First-principles data

Ta4GaTe3SeS4 (space group R3m, no. 160) / r2SCAN+SOC / ΔH_f: -0.87 eV/atom
BaSr8Ca4, (100) film, about 7 Å thick (on the ordered crystal's own axes), with Na for the outermost Ca / HISS / computed bandgap energy: 0.00 eV
delafossite ScCuO2 (space group R-3m, no. 166), germanium on the copper site, 1 in 7 / SevenNet-0+D3(BJ) (machine-learned potential) / substitutional energy: -0.13 eV
Ti5In6 (space group Immm), neutral Ti vacancy (site 2 of 3), 33-atom cell, Ti-rich / LDA (remark: doubtful: it includes the strain energy of another functional's geometry) / formation enthalpy: -0.25 eV
gamma2-Mn5Al8 (space group R3m), Zn substituting for Mn (next to 6 Al and 6 Mn), 1 in 10 / r2SCAN+rVV10 / average DOS within approximately ±0.4 eV of the Fermi level: 0.486 states/eV per atom / spin polarization near E_F: -24.04 % / net μ_spin per cell: 26.19 Bohr magnetons / largest on-site spin moment: 3.377 Bohr magnetons
Y5GaAl4 (space group P4/mmm, no. 123), (101) surface plane, 10.5 Å film / r²SCAN / γ_surf: 1.39 J/m2
ScRuNiZn (space group F-43m, no. 216), (110) surface plane, 6.4 Å film / HISS / electron work function: 4.18 eV
La2AuAl6Ge4 (space group R-3m), neutral Al-on-Au antisite, 52-atom cell / r²SCAN / average nearest-neighbor outward relaxation at the defect site: 0.069 Å / maximum change in position of a host atom: 0.090 Å
PuZn2 (space group Fd-3m, no. 227) / PBEsol / atomic volume: 17.8 Å^3/atom [experiment: volume 19.47 Å³/atom (diffraction)]
Y3CBi (space group P63/mmc), (10-10) surface, 5.8 Å film / HSEsol / electron work function: 3.56 eV
MgNiO3 (space group R-3, no. 148), neutral vacant oxygen site, 40-atom cell, from the pure elements / HSE06 (remark: doubtful: it includes the strain energy of another functional's geometry) / formation enthalpy: 1.12 eV
Ca2Au3Zn6 (space group P-62m, no. 189) / PBEsol / atomic volume: 18.8 Å^3/atom
ScHfP2 (space group I41/amd, no. 141), (110) surface plane, 9.2 Å film / optB86b-vdW / electron work function: 4.02 eV
Ga5AlAs2Sb4 (space group Pmm2), neutral Ga vacancy (site 3 of 5), 24-atom cell, from the pure elements / r2SCAN+D3(BJ) / formation enthalpy: 2.77 eV
Ca2Ti2SnO8 (space group C2/m) / vdW-DF2 (remark: doubtful: it includes the strain energy of another functional's geometry) / ΔH_f: -3.08 eV/atom
tetragonal perovskite SnTiO3 / PBEsol / computed bandgap energy: 0.88 eV [experiment: SnTiO3 (R-3): band gap 1.82 eV (powder, diffuse reflectance)]
MoMnIrSi (space group F-43m) / SevenNet-l3i5 (machine-learned potential) (remark: without LO-TO splitting) / ω_max(Γ): 292 cm-1
LuSi2NbO8 (space group I-4, no. 82), aluminum on the silicon site (site 2 of 2), 1 in 8 / r2SCAN+D3(BJ) / net μ_spin per cell: 0.992 Bohr magnetons / largest on-site spin moment: 0.078 Bohr magnetons
Mn2ZrWO8 (space group Cmmm, no. 65), (010) surface plane, 10.5 Å film / optB88-vdW (remark: not the ground state; doubtful: it includes the strain energy of another functional's geometry) / γ_surf: 0.54 J/m2
MgSc2Sn2 (space group P4/mbm), (100) surface, 3.7 Å film / LDA / computed bandgap energy: 0.00 eV
germanium diarsenide (GeAs2), ultrathin sheet / WC / E_vac − E_CBM: 4.02 eV
MAX-phase Ti2GaN, (10-10) surface plane, 7.7 Å film / PBEsol / average DOS within approximately ±0.2 eV of the Fermi level: 0.749 states/eV per atom
BaSr2CaMg4Co4Ga8 (space group I4/mmm) / r²SCAN / ΔH_f: -0.24 eV/atom
Cs2BaI4 (space group C2/m, no. 12), (010) surface plane, 10.2 Å film / PBEsol / γ_surf: 0.19 J/m2
YSI (space group Pmmn), sheet, 2 layers / rVV10 / computed direct gap E_g,dir: 2.555 eV
Sr2AuSb (space group Fm-3m, no. 225), (110) surface plane, 5.5 Å film / PET-OMat-S (machine-learned potential) / γ_surf: 0.47 J/m2
Zr4InC2S (space group P-6m2, no. 187), neutral vacant sulfur site, 32-atom cell, from the pure elements / HSE06 (remark: doubtful: it includes the strain energy of another functional's geometry) / formation enthalpy: 4.45 eV
SrBi2O6 (space group P-31m, no. 162), aluminum on the bismuth site, 1 in 6 / PBEsol / computed largest eigenvalue gap in the neighborhood of the Fermi level: 0.862 eV / computed HOMO-LUMO gap: 0.016 eV [experiment: undoped SrBi2O6 (P-31m): optical gap 2.0 eV (diffuse reflectance)]
K2HgCl4 (space group C2/m, no. 12), (010) surface plane, 10.4 Å film / HSE06 / E_vac − E_CBM: 3.82 eV
yttrium indium oxide (YInO3) (space group Pnma, no. 62) / MACE-MPA-0 (machine-learned potential) / softest optical mode frequency at q = 0 (negative if unstable): 51.08 cm-1
MnPd8 (space group I4/mmm, no. 139) / WC / average DOS within approximately ±0.2 eV of the Fermi level: 1.344 states/eV per atom / spin polarization near E_F: 11.67 % / largest on-site spin moment: 3.794 Bohr magnetons
copper metasilicate (CuSiO3) (space group Pmma, no. 51), phosphorus on the oxygen site (2-fold site), 1 in 18 / r2SCAN+D3(BJ) (remark: not the ground state) / net μ_spin per cell: 7 Bohr magnetons / largest on-site spin moment: 0.797 Bohr magnetons